First-principles data

formula	symmetry	method	remark	top optical phonon [cm-1]	experimental value
filled skutterudite Fe4LaAs12	Im-3	DFT-r2SCAN	has imaginary modes; without LO-TO splitting	304	-
SnCN2	P63/mmc	DFT-r2SCAN	has imaginary modes; without LO-TO splitting	2138	-
SnPb3Te4	Pm-3m	r2SCAN+rVV10	has imaginary modes; without LO-TO splitting	81	Sn0.25Pb0.75Te (alloy, Fm-3m): highest zone-centre phonon = 35.7 cm⁻¹ (film, 300 K, infrared reflectivity)
Ba5P4	Cmce	r2SCAN+rVV10	without LO-TO splitting	366	-
SrCo3P4O14	P2_1/c	r2SCAN+U	without LO-TO splitting	1211	-
niobium(V) oxide (Nb2O5)	P2_1/m	r2SCAN+rVV10	without LO-TO splitting	980	Nb2O5 (H, P2/m): highest zone-centre phonon = 995 cm⁻¹ (298 K)
HgAs2	C2/m	r2SCAN+rVV10	has imaginary modes; without LO-TO splitting	279	-
GaFeZnO4	Imma	r2SCAN+U	without LO-TO splitting	683	-